| formula | symmetry | system | theory | remark | result | observed |
|---|---|---|---|---|---|---|
| CrMoN2 | Pmm2 | - | LDA | doubtful: it includes the strain energy of another functional's geometry | ΔE_f -0.80 eV atom⁻¹ | - |
| delafossite CuScO2 | R-3m | - | r2SCAN | - | calculated lowest direct bandgap 2.465 eV | optical gap 3.88 eV (3-layer polytype, powder, UV-vis absorption spectra) |
| Al7P4As3 | #160 | R3m-ordered, unlike-pair fraction 14% | PET-OMAD-S (machine-learned potential) | - | E_rel (reference: R3m ordering, 43% unlike pairs) 0.244 meV per atom | - |
| SnSi5C6 | C2 | - | GFN1-xTB (tight binding) | without LO-TO splitting | highest-frequency Γ mode without LO–TO splitting 780 cm-1 | - |
| Sc2BiAlO6 | #187 | - | SevenNet-l3i5 (machine-learned potential) | - | ΔE_f -2.54 eV atom⁻¹ | - |
| Hf2TiO6 | #164 | 10 GPa | r2SCAN | - | calculated energy band gap 2.32 eV | - |
| SnSi3 | #160 | uniaxial strain ∥ [0001]: +3%, transverse dimensions constant | CHGNet 0.3.0 (machine-learned potential) | - | lowest ω_opt(Γ) (< 0 if imaginary) 79.93 cm-1 | - |
| HfSnO4 | #65 | (001) biaxial strain, ε = +2% | PBEsol | - | distance from Sn to its farthest first-shell neighbor 2.116 Å; strain along the (001) plane normal -1.200 % | - |